compound; symmetry; functional; remark; result; expt.
hexagonal Fe2P; -; HSE06+D3; -; volume 12.0 Å³ per atom; volume 11.46 Å³/atom (diffraction)
Ta3N5; Cmcm; r2SCAN; the highest polar mode's; TO phonon at Γ 853 cm⁻¹; -
cubic TiBaO3; Pm-3m; revPBE; -; "isotropic shear modulus 101 GPa; isotropic Young's modulus 248 GPa; isotropic Poisson's ratio 0.230; elastic constant C11 262 GPa; elastic constant C12 97.7 GPa; elastic constant C13 97.7 GPa"; "Young's modulus 120 GPa (cubic, ceramic, above Tc), C11 214 GPa (cubic), C12 140 GPa (cubic); TiBaO3 (P4mm): shear modulus 37 GPa (298 K); TiBaO3 (tetragonal, P4mm): Poisson's ratio 0.332 (polycrystal, 293 K, isotropic average from single-crystal data)"
monoclinic VLaO4; -; HSE06+D3; -; volume 13.5 Å³ per atom; volume 13.90 Å³/atom (293 K, diffraction)
YbVO4; I41/amd; HSE06; -; computed least direct gap 4.51 eV; band gap 3.79 eV (optical absorption)
ZnSm2BaO5; Pnma; r2SCANh; -; "lattice constant a 12.537 Å; lattice constant b 5.797 Å; lattice constant c 7.196 Å"; a = 12.592, b = 5.815, c = 7.207 Å (diffraction, on the paper's own axes)
KTP-type RbTiO5As; -; r2SCAN+D3; -; "lattice constant a 13.216 Å; lattice constant b 6.673 Å; lattice constant c 10.719 Å"; a = 13.218, b = 6.65, c = 10.761 Å (10 K, diffraction, on the paper's own axes)
scheelite-type WBaO4; I41/a; optB86b-vdW; -; volume 16.7 Å³ per atom; -